Task: estimate the r²SCAN result for monoclinic WO3 (P21/c) (uniaxial strain ε = +1% along [010]) (remark: doubtful: the cell isn't fully relaxed).
Answer: volume 13.4 Å³ per atom
When unstrained WO3 (P21/c) is measured, the volume is 13.24 Å³/atom (diffraction).

Task: estimate the PBEsol result for Mg10GdY (C2/m).
Answer: volume 24.1 Å³ per atom

Q: What does r²SCAN give for NbAg2 (P6/mmm) (P = 12 GPa)?
A: The volume is 16.0 Å³ per atom.

Task: estimate the PBEsol result for In4Al2P3Sb3 (P3m1) (+1.6% uniaxial strain along [11-20]).
Answer: volume 28.2 Å³ per atom

Q: What does HSE06+D3(BJ) give for Na2IrNi (R3m)?
A: The volume is 17.2 Å³ per atom.

Q: What does AM05 give for ordered In0.5Ga0.25Al0.25As (Pm)?
A: The volume is 25.6 Å³ per atom.

Task: estimate the r²SCAN result for ZrO2 (Pca21) (-0.5% equibiaxial strain in (010)).
Answer: volume 11.3 Å³ per atom
When unstrained ZrO2 (Pca21) is measured, the volume is 11.28 Å³/atom (diffraction).

Task: estimate the r²SCAN result for Ag2ZnO2 (Ibam).
Answer: volume 17.6 Å³ per atom

Q: What does GFN1-xTB (tight binding) give for Nb8Ag (I4/mmm) (+1% biaxial strain in the (001) plane)?
A: The volume is 18.2 Å³ per atom.

Task: estimate the PBEsol result for Al3N2P (Imm2).
Answer: volume 13.1 Å³ per atom

Task: estimate the r2SCAN+D3(BJ) result for Nb2CSTe (Cm).
Answer: volume 17.6 Å³ per atom

Task: estimate the r2SCAN+D3(BJ) result for SiF4 (I-43m) (P = 4 GPa) (remark: doubtful).
Answer: volume 12.3 Å³ per atom
Measurements on SiF4 (I-43m) at ambient pressure find a volume of 15.83 Å³/atom (diffraction).

Task: estimate the HSE06+D3(BJ) result for Zr2Sn2PtS10 (P-3m1) (P = 0.5 GPa).
Answer: volume 20.4 Å³ per atom

Task: estimate the MACE-MPA-0 (machine-learned potential) result for LaYGaSn (Amm2).
Answer: volume 28.0 Å³ per atom

Task: estimate the r2SCAN+D3(BJ)-ATM+SOC result for RbKAgRhH6 (P3m1).
Answer: volume 15.3 Å³ per atom

Task: estimate the AM05 result for Ta2WB6 (R-3m).
Answer: volume 8.9 Å³ per atom

Q: What does LDA give for CrTiSi3C5 (P3m1) (-1% equibiaxial strain in (0001))?
A: The volume is 10.7 Å³ per atom.

Q: What does HISS give for Cu2HgGeS2Te2 (C2) (+2% equibiaxial strain in (010))?
A: The volume is 24.3 Å³ per atom.

Task: estimate the PET-OMat-S (machine-learned potential) result for VAu2 (Immm) (remark: not the ground state; doubtful: it relaxed to a cell whose proportions differ from the given one's by over 8%).
Answer: volume 16.8 Å³ per atom
When VAu2 (Cmcm) is measured, the volume is 15.93 Å³/atom (diffraction).

Task: estimate the rVV10 result for ordered In0.25Ga0.5Al0.25As (I-42m).
Answer: volume 25.4 Å³ per atom

Task: estimate the PET-OMAD-S (machine-learned potential) result for Al3BN4 (P-43m) (at 6 GPa).
Answer: volume 9.0 Å³ per atom

Q: What does r²SCAN give for Nb3Ir2NiZnAl2 (Amm2)?
A: The volume is 15.1 Å³ per atom.

Task: estimate the LDA result for TiTaSi3C5 (P3m1).
Answer: volume 11.4 Å³ per atom

Q: What does LDA give for ordered MgS0.8Te0.2 (I-4m2)?
A: The volume is 24.3 Å³ per atom.

Task: estimate the r²SCAN result for W3Mo (P4/nmm).
Answer: volume 15.8 Å³ per atom

Task: estimate the r²SCAN result for LaSnO (P4/nmm).
Answer: volume 23.4 Å³ per atom

Task: estimate the MS-B86bl result for Ca2BN2I (R-3m).
Answer: volume 21.1 Å³ per atom

Q: What does MACE-MPA-0 (machine-learned potential) give for TaS (P63/mmc)?
A: The volume is 15.5 Å³ per atom.

Q: What does r²SCAN give for ZrGeO4 (I41/a) (+4.5% equibiaxial strain in (001))?
A: The volume is 11.0 Å³ per atom.
Measurements on unstrained ZrGeO4 (I41/a) find a volume of 10.41 Å³/atom (diffraction).

Q: What does MACE-MPA-0 (machine-learned potential) give for LiNbO3-type MgTiO3 (R3c) (+1% equibiaxial strain in (10-10))?
A: The volume is 10.7 Å³ per atom.
When unstrained MgTiO3 (R-3) is measured, the volume is 10.25 Å³/atom (diffraction).

Task: estimate the MACE-MPA-0 (machine-learned potential) result for ZrCuAuZn (F-43m).
Answer: volume 16.8 Å³ per atom

Task: estimate the HSE06 result for TaMo2WN2 (P4mm).
Answer: volume 12.0 Å³ per atom